DFT results

compound	space group	system	experimental value	functional	remark	result
HfV2WO10	P4	at 2.5 GPa	-	HSE	-	computed smallest direct gap 2.548 eV; median energy of the optical transitions 7.593 eV
ordered Zr0.5Ti0.5S2	P2/m, #10	(100) plane strained biaxially by +3%	-	LDA	-	computed smallest direct gap 0.498 eV
Mg2Zn2S3Se	P3m1, #156	-	-	GLLB-SC	-	computed smallest direct gap 3.292 eV
CuAgCdGeSe2Te2	P1, #1	-1% uniaxial strain parallel to [010]	-	WC	doubtful: the gap is so narrow that the bands may be crossed or inverted	computed smallest direct gap 0.040 eV
ordered TaSe0.25S2.75	Pm, #6	(010) plane strained biaxially by -2%	-	rev-vdW-DF2	doubtful: the gap is so narrow that the bands may be crossed or inverted	computed smallest direct gap 0.271 eV
In3GaPSb3	Pm	-	-	HSE	-	computed smallest direct gap 0.300 eV
Ca5Bi2O2	P4/mmm, #123	(001) in-plane biaxial strain of +3.6%, no out-of-plane cell relaxation	-	r²SCAN	-	computed smallest direct gap 1.299 eV
cubic lanthanum aluminate	Pm-3m, #221	-	LaAlO3 (R-3c): band gap 5.6 eV (single crystal, optical measurement)	GGA-PBEsol	-	computed smallest direct gap 3.525 eV
ordered Cd0.5Zn0.5O	P3m1, #156	-0.5% uniaxial strain parallel to [1-100]	-	HSE	-	computed smallest direct gap 1.281 eV
Mg6SeS2Te3	P31m, #157	-	-	HSE	-	computed smallest direct gap 2.454 eV; hole mass (harmonic mean over directions) 0.482 m_e
TlSnSbBr6	P312	on the lattice of TlGeSbBr6	-	r²SCAN	-	computed smallest direct gap 2.096 eV
layered perovskite strontium pyroniobate	Cmc2_1, #36	-	band gap 4.0 eV (layered perovskite)	HSE	-	computed smallest direct gap 4.356 eV
Ti4SnS10	C2/m	-	-	r2SCAN+D3(BJ)	-	computed smallest direct gap 0.487 eV
C10H11NTe	P-1	at 2 GPa	-	DD-RSH-CAM	-	computed smallest direct gap 4.719 eV
Cs2TaOBr5	I4mm, #107	under 6 GPa pressure	-	GGA-PBEsol	-	computed smallest direct gap 1.390 eV
magnesium hexafluorotitanate	P-31c, #163	-3% uniaxial strain parallel to [0001]	-	GGA-PBEsol	-	computed smallest direct gap 4.879 eV
carbon dioxide	P4_2/mnm, #136	under 1 GPa pressure	-	HISS	-	computed smallest direct gap 9.950 eV; hole mass (harmonic mean over directions) 2.694 m_e
BaSrCa4P2Sb2	I4mm, #107	-	-	MS2	-	computed smallest direct gap 1.900 eV
Cs2NiTeO6	P-3m1	-	-	SCAN	-	computed smallest direct gap 2.006 eV
C6H14N2Te10	P-1, #2	-1.6% uniaxial strain parallel to [100]	-	HISS+SOC	-	computed smallest direct gap 1.644 eV
Cu2SiSe3	Cc, #9	(010) in-plane biaxial strain of -2.4%, no out-of-plane cell relaxation	-	r2SCAN-L	-	computed smallest direct gap 0.761 eV
Cd6S2Se3Te	Pm, #6	-	-	r²SCAN	-	computed smallest direct gap 0.809 eV
MgZn5Se2Te4	P3m1	+2.25% uniaxial strain along [1-100]	-	vdW-DF3-opt2	-	computed smallest direct gap 0.537 eV
M-carbon (C)	C2/m	-	C (diamond, Fd-3m): smallest direct gap 7.2 eV (298 K)	GW (G0W0@PBE)	-	computed smallest direct gap 5.922 eV
AgZnNbO4	I-4, #82	(001) plane strained biaxially by -0.75%	-	HSE	-	computed smallest direct gap 4.370 eV; energy relative to the unstrained cell 0.310 meV/atom; mean in-plane stress, positive in tension -0.273 GPa
C12H10Cl2HgN2O4	P-1, #2	under 0.5 GPa pressure	-	rVV10	-	computed smallest direct gap 1.975 eV
Sr3CdPtO6	R-3c	-	-	HSE	-	computed smallest direct gap 4.022 eV
C6Cl6	P21/c	+1% biaxial strain in the (100) plane	-	HSE06+D3	-	computed smallest direct gap 4.654 eV; energy relative to the unstrained cell -0.217 meV/atom; mean in-plane stress, positive in tension 0.096 GPa
InBiSe2	R3m, #160	+1.5% uniaxial strain parallel to [1-100]	-	rSCAN	-	computed smallest direct gap 0.517 eV
Mg3Hg2Zn3S8	P3m1, #156	lattice parameters set to Cd3Hg2Zn3S8 values	-	r²SCAN	-	computed smallest direct gap 1.298 eV
PtS2Cl6	P-1, #2	under 1 GPa pressure	-	B3PW91	-	computed smallest direct gap 3.408 eV
K2Ti4O9	C2/m	-	band gap 3.54 eV (optical absorption edge)	r²SCAN	-	computed smallest direct gap 3.642 eV